Computed values

## wurtzite InP (P63mc)
HSE results
computed width of the largest electronic gap close to EF: 1.421 eV
computed gap between the highest occupied and lowest unoccupied levels: 1.421 eV
observed: InP (P63mc): band gap 1.42 eV (nanostructure, 300 K, photoluminescence)

## CsBe₂I₅ (No. 5)
DD-r²SCANH results
computed width of the largest electronic gap close to EF: 5.997 eV
computed gap between the highest occupied and lowest unoccupied levels: 5.997 eV

## Hf₃S₃Se₂Te, neutral missing Hf atom (next to 5 S and 1 Se) in a sheet, 27-atom supercell
HSEsol results
computed width of the largest electronic gap close to EF: 1.552 eV
computed gap between the highest occupied and lowest unoccupied levels: 1.552 eV

## HP2-silicon disulfide, Bi dopant on a Si site (site 1 of 3), site fraction 1/12
HSE results
remark: doubtful: a missing or small moment may come from starting with too little spin, or none
computed width of the largest electronic gap close to EF: 2.277 eV
computed gap between the highest occupied and lowest unoccupied levels: 0.000 eV
total spin magnetic moment of the cell: 0.000 μ_B
largest local magnetic moment (spin contribution): 0.000 μ_B

## cubic pyrochlore calcium pyrotantalate, Ag dopant on a Ca site, site fraction 1/8
HSE results
computed width of the largest electronic gap close to EF: 1.996 eV
computed gap between the highest occupied and lowest unoccupied levels: 1.754 eV
total spin magnetic moment of the cell: 1 μ_B
largest local magnetic moment (spin contribution): 0.497 μ_B

## AgGaSe2 (P-4m2)
HSE results
computed width of the largest electronic gap close to EF: 0.924 eV
computed gap between the highest occupied and lowest unoccupied levels: 0.924 eV
observed: AgGaSe2 (chalcopyrite, I-42d): band gap 1.8 eV (298 K)

## Cd₂Hg₃Zn₂Te₇ (No. 1)
HSE results
computed width of the largest electronic gap close to EF: 0.892 eV
computed gap between the highest occupied and lowest unoccupied levels: 0.892 eV

## copper(I) tetraiodomercurate(II) (Cu₂HgI₄) (No. 111), neutral interstitial H atom, 28-atom supercell
GAM results
remark: doubtful
computed width of the largest electronic gap close to EF: 0.203 eV
observed: Cu2HgI4 (I-42m): band gap 1.96 eV (film, optical measurement)

## RaMnTeO6 (P312)
HSE results
computed width of the largest electronic gap close to EF: 3.761 eV
computed gap between the highest occupied and lowest unoccupied levels: 3.761 eV
largest local magnetic moment (spin contribution): 2.965 μ_B

## K₄ZnSb₂ (No. 166), Cu dopant on a Zn site, site fraction 1/4
r²SCAN0 results
remark: doubtful: differences from other cells or methods may come from unequal k-meshes, smearings or other settings
computed width of the largest electronic gap close to EF: 1.234 eV
computed gap between the highest occupied and lowest unoccupied levels: 1.234 eV

## Zn₃Se₂Te (No. 21), neutral interstitial H atom, 24-atom supercell
optB88-vdW results
computed width of the largest electronic gap close to EF: 1.152 eV
computed gap between the highest occupied and lowest unoccupied levels: 0.000 eV

## Si₆CGe₅ (No. 1), neutral missing Ge atom (site 3 of 3), 36-atom supercell
LC-ωPBE+SOC results
computed width of the largest electronic gap close to EF: 2.983 eV
computed gap between the highest occupied and lowest unoccupied levels: 2.983 eV

## In3Ga2Al2As7 (I-4m2)
r²SCAN results
computed width of the largest electronic gap close to EF: 0.782 eV
computed gap between the highest occupied and lowest unoccupied levels: 0.782 eV

## MgH₄O₂At₂ (No. 12)
HSE12 results
computed width of the largest electronic gap close to EF: 3.966 eV
computed gap between the highest occupied and lowest unoccupied levels: 3.966 eV

## HfTi2GeO8 (Pm), neutral Hf-on-Ti antisite (site 2 of 2), 24-atom cell
r²SCAN+rVV10 results
computed width of the largest electronic gap close to EF: 3.596 eV
computed gap between the highest occupied and lowest unoccupied levels: 3.596 eV

## rutile tin dioxide, Zr dopant on a Sn site, site fraction 1/8
DD-r²SCANH results
computed width of the largest electronic gap close to EF: 4.138 eV
computed gap between the highest occupied and lowest unoccupied levels: 4.138 eV
observed: undoped SnO2 (P42/mnm): band gap 3.3 eV (powder, diffuse-reflectance absorption edge)

## Se2F (P1), Cl substituting for Se (site 4 of 4), 6.25% Cl
HISS results
remark: doubtful
computed width of the largest electronic gap close to EF: 1.107 eV

## K₂CdGeO₄ (No. 82), In dopant on a Ge site, site fraction 1/4
GGA-PBEsol results
computed width of the largest electronic gap close to EF: 2.016 eV
computed gap between the highest occupied and lowest unoccupied levels: 0.063 eV

## LiAgPb2Cl6 (R3)
HSE results
computed width of the largest electronic gap close to EF: 4.669 eV
computed gap between the highest occupied and lowest unoccupied levels: 4.669 eV

## BiInF6 (R-3), neutral Bi vacancy, 32-atom cell
GGA-PBEsol results
computed width of the largest electronic gap close to EF: 3.190 eV
computed gap between the highest occupied and lowest unoccupied levels: 0.000 eV

## Cd₇ZnS₈ (No. 38), Se dopant on a S site (site 1 of 6), site fraction 1/16
GGA-PBEsol results
computed width of the largest electronic gap close to EF: 1.021 eV
computed gap between the highest occupied and lowest unoccupied levels: 1.021 eV

## Sb₂AsS₂ (No. 12), Zn dopant on a S site (3-fold site), with 25% zinc
HISS+SOC results
computed width of the largest electronic gap close to EF: 0.621 eV
computed gap between the highest occupied and lowest unoccupied levels: 0.621 eV

## cesium zirconate (Cs₂ZrO₃) (No. 63), neutral missing O atom (6-fold site), 36-atom supercell
vdW-DF2 results
computed width of the largest electronic gap close to EF: 3.054 eV
computed gap between the highest occupied and lowest unoccupied levels: 1.002 eV

## scheelite-type strontium molybdate (No. 88), H dopant on an O site, with 6.25% hydrogen
HISS results
remark: doubtful
computed width of the largest electronic gap close to EF: 3.166 eV

## CuBS2 (I-42d)
MS1 results
computed width of the largest electronic gap close to EF: 2.053 eV
computed gap between the highest occupied and lowest unoccupied levels: 2.053 eV
observed: optical gap 3.61 eV (at an unstated temperature, by diffuse reflectance, on a powder)

## tribarium silicate (Ba₃SiO₅) (No. 140), Mg dopant on a Si site, site fraction 1/4
rMS-RPBEl results
computed width of the largest electronic gap close to EF: 4.093 eV
computed gap between the highest occupied and lowest unoccupied levels: 0.000 eV

## akimotoite (magnesium metasilicate), Ta dopant on a Mg site, site fraction 1/8
HSE results
computed width of the largest electronic gap close to EF: 4.937 eV
computed gap between the highest occupied and lowest unoccupied levels: 2.529 eV
total spin magnetic moment of the cell: 3 μ_B
largest local magnetic moment (spin contribution): 1.996 μ_B
observed: undoped MgSiO3 (enstatite, Pbca): band gap 8.8 eV (300 K, normal-incidence specular reflectance)

## In₂AlF₅ (No. 15), Tl dopant on an In site, site fraction 1/8
HSE results
remark: doubtful: the cells may differ in a second way, such as a distortion that only some of them made, so their differences needn't come from the stated change
computed width of the largest electronic gap close to EF: 2.938 eV
computed gap between the highest occupied and lowest unoccupied levels: 2.938 eV

## silicon diselenide (SiSe₂) (No. 14), I dopant on a Se site (site 2 of 4), site fraction 1/16
r²SCAN+D3(BJ) results
computed width of the largest electronic gap close to EF: 1.421 eV
computed gap between the highest occupied and lowest unoccupied levels: 0.000 eV
observed: undoped SiSe2 (phase not stated): band gap 2.4 eV

## Cd6S5Se (C2), neutral S vacancy (site 1 of 3), 36-atom cell
HSE results
computed width of the largest electronic gap close to EF: 2.269 eV
computed gap between the highest occupied and lowest unoccupied levels: 2.269 eV

## Cd₂ZnS₃ (No. 8), neutral missing Zn atom (site 2 of 2), 36-atom supercell
BEEF-vdW results
remark: doubtful: the moment doesn't fit the electron count, so bands are partly filled on this k-mesh
computed width of the largest electronic gap close to EF: 1.372 eV
computed gap between the highest occupied and lowest unoccupied levels: 0.000 eV

## Ga2SSeTe (Cm), Cl substituting for Se, 1 in 6
HSE results
remark: doubtful: this method may have relaxed the cell to another structure than the given one
computed width of the largest electronic gap close to EF: 1.040 eV